According to rVV10, B2 TmCd has an incompressibility of 62 GPa.

When BiNbO4 (Pnna) is measured, the optical gap is 3.08 eV (at an unstated temperature, by diffuse reflectance, on a polycrystal). According to HSE06+D3, BiNbO<sub>4</sub> in Pnna has a theoretical energy gap of 4.3 eV.

As measured, RbBi2 (Fd-3m) has a = 9.609 Å (C15). At the vdW-DF2 level, RbBi<sub>2</sub> in Fd-3m shows an a of 9.967 Å.

At the DFT (PBEsol) level, CaC<sub>2</sub> in I4/mmm shows a theoretical energy gap of 1.1 eV.

At the r2SCAN meta-GGA level, La<sub>4</sub>Cu<sub>6</sub>MnS<sub>10</sub> in P-1 shows an a of 6.600 Å, a lattice parameter b of 7.298 Å, a lattice constant c of 8.821 Å, a unit cell angle ∠(b, c) of 83.57 deg, a β angle of 74.32 deg and a lattice angle γ of 89.89 deg.

According to r²SCANh, SbSeI in Pnma has a theoretical E<sub>g</sub>^dir of 2.20 eV.

In the lab, CuH (P63mc) shows a bulk modulus of 72.5 GPa (298 K, DAC XRD compression). According to r²SCAN, Reuss's bound at 300 K, CuH in P63mc has an incompressibility of 103 GPa.

Measurements on Cu2GeS3 (Cc) find a band gap of 1.59 eV (exciton photoluminescence). At the PBE0 level, monoclinic Cu2GeS3 in Cc shows a theoretical E<sub>g</sub>^dir of 2.02 eV.

According to r2SCAN meta-GGA, CeNi2Al3 in P6/mmm has a spin moment per Ce atom of 0.58 Bohr magnetons.

At the DFT-LDA level, W5B21 in P63/m shows an incompressibility of 306 GPa.

At the r2SCAN meta-GGA level, CsCl-type NH<sub>4</sub>Cl in P-43m shows an effective isotropic shear modulus μ of 14.3 GPa, a tensile modulus (isotropic) of 36.2 GPa, an aggregate Poisson's ratio of 0.271, an elastic constant C<sub>11</sub> of 47.4 GPa, an elastic constant C<sub>12</sub> of 15.8 GPa and an elastic constant C<sub>13</sub> of 15.8 GPa.

According to G0W0@r²SCAN+U with spin-orbit coupling, FeI2 in P-3m1 (on the r2SCAN+U+rVV10 structure) has a theoretical energy gap of 2.6 eV.

Experiment gives CuP2 (P21/c) a formation enthalpy of -29 kcal/mol (298 K). According to optB86b-vdW, CuP<sub>2</sub> in P2<sub>1</sub>/c has a ΔE<sub>f</sub> of -0.1 eV/atom.

At the r²SCAN-L level, B20 RuGe in P213 shows an average volume per atom of 15 Å³ per atom.

Measurements on Cu12Sb4S13 (I-43m) find a = 10.327 Å (tetrahedrite). According to DFT (PBE), Cu<sub>12</sub>Sb<sub>4</sub>S<sub>13</sub> tetrahedrite has an a of 10.393 Å.

At the HSE06+D3 level, BaTi<sub>4</sub>O<sub>9</sub> in Pmmn shows an average volume per atom of 12 Å³ per atom.

Measurements on BeO (P63mc) find a zone-centre LO phonon of 32.7 THz. At the r²SCAN+D4 level, alpha-BeO (remark: the highest of several in any direction) shows a zone-center LO phonon frequency of 1119 1/cm.

Experimentally, Cu3VS4 (P-43m) has an optical gap of 1.3 eV (at an unstated temperature, by infrared absorption). According to HSE06 with spin-orbit coupling, sulvanite Cu<sub>3</sub>VS<sub>4</sub> (on the r2SCAN structure) has a theoretical energy gap of 2.0 eV.

Measurements on Sr2Co2O5 (Ima2) find a volume of 13.36 Å³/atom (diffraction). At the PBE+D3 level, brownmillerite-type Sr<sub>2</sub>Co<sub>2</sub>O<sub>5</sub> in Ima2 shows an average volume per atom of 13 Å³ per atom.

According to optB86b-vdW, Na3Li(SO4)2·6H2O in R3c has an effective isotropic shear modulus μ of 16.3 GPa, a tensile modulus (isotropic) of 42.1 GPa, an aggregate Poisson's ratio of 0.288, an elastic constant C<sub>11</sub> of 56.7 GPa, an elastic constant C<sub>12</sub> of 21.8 GPa and an elastic constant C<sub>13</sub> of 20.9 GPa.

As measured, Cr5Ge3 (I4/mcm) has a = 9.41, c = 4.783 Å (D8_m (W5Si3 type)). At the revTPSS level, Cr<sub>5</sub>Ge<sub>3</sub> in I4/mcm shows an a of 9.290 Å and a lattice constant c of 4.691 Å.

Experiment gives GdC2 (I4/mmm) a formation enthalpy of -25 kcal/mol (298 K). According to vdW-DF2, α-GdC<sub>2</sub> has a ΔE<sub>f</sub> of -0.4 eV/atom.

Measurements on CdO (Fm-3m) find a volume of 12.94 Å³/atom (diffraction). According to revPBE+D3, CdO in Fm-3m has an average volume per atom of 13 Å³ per atom.

According to PBE0, Ba<sub>2</sub>HgS<sub>5</sub> in Pnma (on the r2SCAN+rVV10 structure) has a theoretical E<sub>g</sub>^dir of 3.39 eV.

At the r2SCAN meta-GGA level, rock-salt CrN in Fm-3m shows a theoretical E<sub>g</sub>^dir of 0.65 eV.

According to PBEsol-1/2, NaBaP3O9 in P212121 (on the r2SCAN structure) has a theoretical E<sub>g</sub>^dir of 7.94 eV.

In experiments on Mg3(BO3)2 (Pnnm), a = 4.497, b = 5.398, c = 8.416 Å (diffraction, on the paper's own axes). According to HSE06+D3, kotoite-type Mg<sub>3</sub>(BO<sub>3</sub>)<sub>2</sub> has an a of 4.465 Å, a lattice parameter b of 5.334 Å and a lattice constant c of 8.338 Å.

According to vdW-DF3-opt2, Sr<sub>2</sub>Bi<sub>2</sub>O<sub>5</sub> in Pnma has a theoretical energy gap of 2.2 eV.

Measurements on As2O3 (P21/c) find a formation enthalpy of -313 kcal/mol for As4O6 (monoclinic, 298 K). At the rVV10 level, claudetite I (As<sub>2</sub>O<sub>3</sub>) shows a ΔE<sub>f</sub> of -1.3 eV/atom.

At the optB86b-vdW level, Pb3Bi2S6 in Cmcm shows an elastic constant C<sub>33</sub> of 92.9 GPa, an elastic constant C<sub>44</sub> of 5.0 GPa and an elastic constant C<sub>66</sub> of 39.5 GPa.

Experimentally, CrO2 (P42/mnm) has a = 4.42 Å (rutile). According to rVV10, rutile CrO<sub>2</sub> has an a of 4.455 Å and a lattice constant c of 2.946 Å.

Experiment gives GdAs (Fm-3m) a volume of 25.08 Å³/atom (diffraction). According to RPBE, B1 GdAs has an average volume per atom of 26 Å³ per atom.